Computed values

vdW-DF3-opt2 run on Sc2Zr3C4(110) surface (space group C2/m), 12.5 Å film finished: computed bandgap energy = 0.00 eV
HISS run on Ba3In2O4S2(101) surface (space group I4/mmm), 12.7 Å film finished: computed bandgap energy = 1.95 eV
HSE06 hybrid DFT run on ScGe, (001) film, about 10 Å thick, with Zr for the outermost Sc finished: computed bandgap energy = 0.00 eV
r2SCAN+SOC run on Ba3CaMg2(110) surface (space group P4/mmm), 9.0 Å film finished: computed bandgap energy = 0.00 eV
HLE17 run on Bi2Te3 (space group R3m), two-dimensional crystal, 1 layer finished: computed bandgap energy = 1.22 eV; vs experiment: Bi2Te3 (R-3m): band gap = 0.1 eV (film, 2 layers, Scanning tunnelling spectroscopy)
DD-r2SCANH run on wurtzite ZnS finished: computed bandgap energy = 3.85 eV; vs experiment: band gap = 3.91 eV (2H, 2 K, gap at Gamma)
HSE06 hybrid DFT run on Ti3Fe4Ga (space group P4/mmm) finished: computed bandgap energy = 0.00 eV
HISS run on KMnCl3(010) surface (space group P2_1/m), 7.8 Å film (remark: not the ground state) finished: computed bandgap energy = 5.98 eV
DFT (PBEsol) run on ZnIn2S4 (space group P-42m) finished: computed bandgap energy = 1.46 eV; vs experiment: ZnIn2S4 (phase not stated): band gap = 2.29 eV
r2SCAN meta-GGA run on α-TeVO4 (space group P2_1/c) finished: computed bandgap energy = 0.91 eV
HSE06 hybrid DFT run on Hf2TiIrO8, (010) film, about 10 Å thick ({110} on the underlying tetragonal axes), with S for the outermost O finished: computed bandgap energy = 0.00 eV
B3LYP run on wurtzite GaSb (space group P63mc) finished: computed bandgap energy = 0.91 eV; vs experiment: GaSb (P63mc): band gap = 0.84 eV (nanostructure, monochromated valence EELS onset)
HSE06 hybrid DFT run on Pt5Pd3 (space group P4/mmm) finished: computed bandgap energy = 0.00 eV
sX-LDA run on M-fergusonite LuNbO4(110) surface, 14.0 Å film finished: computed bandgap energy = 5.01 eV
r2SCAN meta-GGA run on MgPtIn, film with its surfaces parallel to the (100) planes, about 14 Å thick, with Al for the outermost In finished: computed bandgap energy = 0.00 eV
HSE06 hybrid DFT run on Zr2Pt2Ga (space group C2/c) finished: computed bandgap energy = 0.00 eV